DFT results

compound  symmetry  case  measured  functional  remark  result
rock-salt KF  -  [001] axis strained by +2%, remaining dimensions unchanged  -  PBE+D3(BJ)  -  strain energy E$_s$ 1.522 meV atom⁻¹; stress along the uniaxial loading direction (positive for tension) 1.223 GPa
MoZr$_2$N$_3$  Immm, #71  -  -  MACE-MPA-0 (machine-learned potential)  -  lowest optical phonon frequency at Γ (imaginary shown as negative) -92.42 1/cm
SnSi$_5$C$_3$Ge$_3$  P3m1, #156  uniaxially strained by +1% along [0001]  -  GGA-PBE  -  average transverse strain -0.162 %
ordered InGa$_{0.5}$Al$_{0.5}$O$_3$  R3, #146  uniaxially strained by +1% along [0001]  -  GGA-PBE  -  effective mass of electrons 0.21 m_e
ordered Ta$_{0.75}$Nb$_{0.25}$Co$_2$  R3m, #160  -1.5% equibiaxial strain in (0001)  -  GGA-PBE  -  a 4.680 Å; cell length c 23.54 Å; volumetric mass density 12.35 g cm⁻³; nearest-neighbor distance averaged over all atoms 2.479 Å; shortest Nb–neighbor distance in the first coordination shell 2.747 Å; longest Nb bond length in the first coordination shell 2.908 Å
IrTa$_3$Si$_4$  Pm, #6  -  -  MACE-MPA-0 (machine-learned potential)  doubtful: it relaxed to a cell whose proportions differ from the given one's by over 8%  lowest optical phonon frequency at Γ (imaginary shown as negative) 42.21 1/cm
Mo$_3$NbTaNi  Cmm2, #35  -  -  revPBE  doubtful: it includes the strain energy of another functional's geometry  ΔE$_f$ 0.0 eV atom⁻¹
W$_2$Ta$_5$C$_7$  R$\bar{3}$m, #166  at p = 5 GPa  -  r²SCAN  -  a 3.122 Å; cell length c 53.48 Å; volumetric mass density 14.97 g cm⁻³; nearest-neighbor distance averaged over all atoms 2.195 Å; shortest C–neighbor distance in the first coordination shell 2.153 Å; longest C bond length in the first coordination shell 2.229 Å
Sr2AlTaO6  P4/mmm  +1% biaxial strain in the (001) plane  -  r²SCAN  -  a 3.971 Å; cell length c 7.759 Å; volumetric mass density 6.502 g cm⁻³; nearest-neighbor distance averaged over all atoms 2.088 Å; shortest Ta–neighbor distance in the first coordination shell 1.954 Å; longest Ta bond length in the first coordination shell 1.986 Å
HfGeO$_4$  Cmmm, #65  biaxially strained by +3% in the (001) plane, cell otherwise fixed  -  LDA  -  nearest-neighbor distance averaged over all atoms 1.966 Å; shortest O–neighbor distance in the first coordination shell 1.945 Å; longest O bond length in the first coordination shell 2.142 Å
Ir$_3$La  R$\bar{3}$m, #166  -  -  GGA-PBEsol  -  volume per atom 18 A^3/atom
anti-ThCr2Si2-type BiEr$_2$O$_2$  I4/mmm, #139  at p = 12 GPa  -  rSCAN  -  spin polarization P close to the Fermi level -94.52 %; largest local spin magnetic moment μ$_{spin}$ 2.805 Bohr magnetons
ordered In$_{0.25}$Ga$_{0.75}$Se  P3m1, #156  uniaxially strained by +0.75% along [11$\bar{2}$0]  -  PBE+D3  -  calculated band gap E$_g$ 0.4 eV
WNbS$_3$Te  P3m1, #156  -  -  PBE+D3(BJ)  -  a 3.312 Å; cell length c 12.26 Å; volumetric mass density 7.139 g cm⁻³; nearest-neighbor distance averaged over all atoms 2.490 Å; shortest Te–neighbor distance in the first coordination shell 2.722 Å; longest Te bond length in the first coordination shell 2.722 Å
ZrPbN$_2$  P4/nmm, #129  -  -  vdW-DF  -  effective mass of electrons 0.24 m_e
In$_2$MgSe$_4$  R$\bar{3}$m, #166  -  -  PBE+D3(BJ)  -  volume per atom 27 A^3/atom
ordered TaAs$_{0.5}$P$_{0.5}$  Imm2, #44  -2% equibiaxial strain in (001)  -  rSCAN  -  electronic density of states near the Fermi level (within about 0.2 eV) 0.117 states/eV per atom; strain energy E$_s$ 16.39 meV atom⁻¹; average of the two in-plane principal stresses (tension taken as positive) -7.954 GPa
Nowotny–Juza ZnLiN  -  -  volume 9.67 Å³/atom (diffraction)  PBE+D3  -  volume per atom 10 A^3/atom
Hf$_2$TiO$_6$  C222, #21  -  -  optB88-vdW  doubtful  hole effective mass m$_h$* harmonically averaged over directions 1.998 m_e
B4 MgSe  -  -  -  r²SCAN  -  volume per atom 26 A^3/atom
ordered Al$_{0.5}$Ga$_{0.5}$N  P3m1, #156  -  -  HSE06  -  calculated minimum direct band gap 4.407 eV
cubic PbTiO3  Pm-3m  -  PbTiO3 (P4mm): Debye temperature 337 K (polycrystal, calorimetric, specific heat)  PET-MAD-S 1.6 (machine-learned potential)  -  longitudinal sound velocity v$_l$ (polycrystalline) 6.075 km s⁻¹; transverse elastic wave velocity in the polycrystal 3.421 km s⁻¹; Debye temperature from elastic wave velocities 492.6 K
Co$_3$Pd$_3$FeMn  P2/m, #10  +3% equibiaxial strain in (010)  -  GGA-PBEsol  -  longest Fe bond length in the first coordination shell 2.704 Å; strain along the (010) plane normal -3.964 %
PtCo$_2$RuSi$_8$  R3m, #160  -3% equibiaxial strain in (0001)  -  GGA-PBE  -  a 3.744 Å; cell length c 41.44 Å; volumetric mass density 6.326 g cm⁻³; nearest-neighbor distance averaged over all atoms 2.333 Å; shortest Co–neighbor distance in the first coordination shell 2.250 Å; longest Co bond length in the first coordination shell 2.362 Å
MgCoGeO4  Imma  -0.5% biaxial strain in the (010) plane  -  MACE-MPA-0 (machine-learned potential)  -  strain energy E$_s$ 0.448 meV atom⁻¹; average of the two in-plane principal stresses (tension taken as positive) -1.311 GPa
ZnO  P4/mmm, #123  biaxially strained by +2.4% in the (001) plane, cell otherwise fixed  -  rVV10  -  strain energy E$_s$ 23.04 meV atom⁻¹; average of the two in-plane principal stresses (tension taken as positive) 10.01 GPa
NiSi$_3$P$_4$  I$\bar{4}$2m, #121  at p = 6 GPa  -  GGA-PBE  without LO-TO splitting  maximum zone-center phonon frequency (no LO-TO splitting) 519 1/cm
Mn3SnN  R-3m  at 12 GPa  Mn3SnN (Pm-3m) at ambient pressure: ordered moment 2.5 μB (powder, for Mn, 250 K, neutron diffraction)  GGA-PBE  -  electronic density of states near the Fermi level (within about 0.4 eV) 0.835 states/eV per atom; largest local spin magnetic moment μ$_{spin}$ 1.421 Bohr magnetons
WTa$_4$C$_5$  R$\bar{3}$m, #166  -0.75% equibiaxial strain in (0001)  -  GGA-PBE  -  a 3.130 Å; cell length c 38.82 Å; volumetric mass density 14.63 g cm⁻³; nearest-neighbor distance averaged over all atoms 2.217 Å; shortest C–neighbor distance in the first coordination shell 2.200 Å; longest C bond length in the first coordination shell 2.234 Å
CdPbSSe  P3m1, #156  -  -  PBE+U  -  hole effective mass m$_h$* harmonically averaged over directions 0.672 m_e
Cu$_3$V$_{13}$  P4/mmm, #123  -  -  MACE-MPA-0 (machine-learned potential)  -  shear modulus (VRH average) 52.42 GPa; Young's modulus (Voigt–Reuss–Hill average) 141.8 GPa; stiffness matrix element C11 215.2 GPa; stiffness matrix element C12 133.4 GPa; stiffness matrix element C13 135.2 GPa; stiffness matrix element C33 206.2 GPa
BiSbSe$_2$I$_2$  Pmn2$_1$, #31  -0.75% equibiaxial strain in (010)  -  PBE+D3(BJ)  -  longest Sb bond length in the first coordination shell 2.778 Å; strain along the (010) plane normal 0.546 %